formula; space group; system; theory; remark; E_f [eV per atom]; experimental value
rock salt NbC; Fm-3m, cubic; -; BLYP; -; -0.47; formation enthalpy -140.6 kJ/mol (fcc, 298 K)
hexagonal InTbO3; P63cm, hexagonal; -; PBE0; -; -2.70; -
orthorhombic GaLaO3; -; -; B3LYP; -; -2.88; -
Sn3CdCs2Se8; P212121, orthorhombic; -; RPBE; it relaxed far from the starting structure; -0.67; -
orthorhombic perovskite ScLaO3; -; -; MS2; -; -3.65; -
hemimorphite (Zn4Si2O7(OH)2·H2O); -; -; r2SCAN+D3; -; -1.89; formation enthalpy -3865 kJ/mol for Zn4Si2H4O10 (298.15 K, melt solution calorimetry)
beta-FeSi2; -; -; LAK; -; 0.00; formation enthalpy -0.269 eV/atom (298 K)
A15 AuZr3; -; -; vdW-DF2; -; -0.30; -
Nb2K4S11; Pca21, orthorhombic; -; r2SCAN+rVV10; -; -1.08; -
β-FeB; Pnma; -; HSE06+D3; -; -0.19; formation enthalpy -71.13 kJ/mol, or -0.3686 eV/atom (298 K)
IrSe2; Pnma, orthorhombic; -; BLYP; -; -0.29; -
FeSi-type OsSi; -; r²SCAN-relaxed geometry; RPA; -; -0.33; formation enthalpy -65.2 kJ/mol (298 K)
Ni3MgC; Pm-3m, cubic; -; PBE0; -; -0.10; -
InNaO2; R-3m, rhombohedral; -; r2SCAN; -; -1.87; -
Magnéli phase Ti4O7; -; -; r2SCAN+D4; -; -3.32; formation enthalpy -3404.5 kJ/mol (single crystal, 298.15 K, 3rd law equilibria)
ilmenite TiFeO3; R-3, rhombohedral; -; r2SCAN+U; -; -2.59; formation enthalpy -288.5 kcal/mol (ilmenite)
ZrCl4; P2/c, monoclinic; -; rev-vdW-DF2; -; -1.99; formation enthalpy -230 kcal/mol, or -1.99 eV/atom (298 K)
CsB3O5; P212121; -; vdW-DF3-opt2; -; -2.56; -
galenobismutite (Bi2PbS4); -; -; vdW-DF-cx; -; -0.48; -
tetragonal BaC2; I4/mmm; -; PET-OMATPES (a learned potential that was trained on r2SCAN), at its own relaxed structure and not DFT's; -; -0.14; formation enthalpy -18 kcal/mol (298 K)
rock salt DyAs; -; -; HSE06+D3; -; -1.84; formation enthalpy -78.1 kcal/mol, or -1.69 eV/atom (NaCl structure)
zinc blende InP; F-43m, cubic; -; PBE; -; -0.24; formation enthalpy -0.39 eV/atom (298 K, thermochemical tables)
Ba5B3O9F; Pnma, orthorhombic; -; r2SCAN; -; -3.10; -
D022 Ni3V; -; -; LAK; -; -0.10; -
orthorhombic ZnSiN2; Pna21, orthorhombic; -; r2SCAN0; -; -1.03; -
In2La2BaS7; Pbam, orthorhombic; -; PBEsol; -; -1.59; -
NbTbBa2O6; I4/m, tetragonal; -; LDA; -; -3.45; -
Lu5Sn3; P63/mcm; -; revPBE; -; -0.63; -
Sn2BaS5; Pccn, orthorhombic; -; PBEsol; -; -0.88; -
1T-SnSe2; P-3m1; -; r2SCAN+rVV10; -; -0.44; formation enthalpy -120 kJ/mol (298 K, thermochemical tables)
Co3Nb; P63mc, hexagonal; -; PBE0; -; 0.00; Co3Nb (phase not stated): formation enthalpy -14.1 kcal/mol (298 K)
rock salt AgBr; -; -; r2SCAN+rVV10; -; -0.44; formation enthalpy -23.78 kcal/mol (298.15 K)